Calculated properties

compound & symmetry & functional & mean atomic volume [Å^3/atom] & lab value \\
\hline
In1 Nb1 O4 & Cmmm & DFT-PBEsol & 12 & In1 Nb1 O4 (P2/c): volume = 11.96 Å³/atom (diffraction) \\
Cd1 Mg1 Na4 & I422 & PET-OMAD-S (machine-learned potential) & 31 & - \\
rutile MgF$_2$ & - & PBEsol+D3(BJ)-ATM & 11 & volume = 10.73 Å³/atom (diffraction) \\
As2 Cd1 Sn1 & R$\bar{3}$m & MACE-MPA-0 (machine-learned potential) & 23 & - \\